Simulation summary

When Sr2Pb2O3S (space group Fmm2) (+0.8% biaxial strain in the (001) plane) is calculated with rev-vdW-DF2, the V/N is 21.3 A^3/atom.
When Pt$_2$GaSb (platinum gallium antimonide) (space group Pmn2$_1$, orthorhombic) is calculated with PET-MAD-S 1.6 (machine-learned potential), the V/N is 18.0 A^3/atom.
We ran r2SCAN+rVV10 on YInB2N4 (space group Cm) and found that its V/N is 12.1 A^3/atom.
We ran PET-OMAD-S+D3(BJ) (machine-learned potential) on In$_2$AlN$_3$ (indium aluminum nitride) (space group Cmc2$_1$, orthorhombic) and found that its V/N is 13.3 A^3/atom.
When GeSiN2O (space group Cm) (+3% uniaxial strain along [010]) is calculated with CHGNet 0.3.0+D3(BJ) (machine-learned potential), the V/N is 12.8 A^3/atom.
We ran Stillinger-Weber (force field) on trigonal Cd₂SSeTe₂Zn₂ (space group P3m1, No. 156) and found that its V/N is 27.3 A^3/atom.
When K$_2$PbSnBr$_6$ (potassium lead tin bromide) (space group P4/mmm, tetragonal) is calculated with PBE, the V/N is 41.6 A^3/atom.
When stannite-type copper manganese tin sulfide ((001) biaxial strain, ε = +1.5%) is calculated with PBEsol, the V/N is 19.9 A^3/atom.
When intermetallic MoRe$_3$ (space group P6$_3$/mmc, hexagonal) is calculated with PBE, the V/N is 15.2 A^3/atom.
When C16 Zr2Ni (space group I4/mcm) is calculated with EAM (force field), the V/N is 17.8 A^3/atom. In experiments on it, the volume is 18.32 Å³/atom (diffraction).
We ran PBE on NbZr$_2$N$_3$ (niobium zirconium nitride) (space group P-3m1, trigonal) and found that its V/N is 11.6 A^3/atom.
When Zn7SSe6 (space group Imm2) is calculated with MACE-MPA-0 (machine-learned potential), the V/N is 23.2 A^3/atom.
We ran PBEsol on zinc blende gallium antimonide and found that its V/N is 28.5 A^3/atom.
When monoclinic soda ash ((001) biaxial strain, ε = +3%) is calculated with PET-OMAD-S (machine-learned potential), the V/N is 11.9 A^3/atom. When unstrained Na2CO3 (C2/m) is measured, the volume is 11.39 Å³/atom (110 K, diffraction).
We ran MACE-MPA-0 (machine-learned potential) on CaCuOS (space group Pmmm, orthorhombic) and found that its V/N is 16.7 A^3/atom.
We ran GFN1-xTB (tight binding) on Al$_4$PAs$_3$ (space group Pmm2, orthorhombic) and found that its V/N is 21.6 A^3/atom.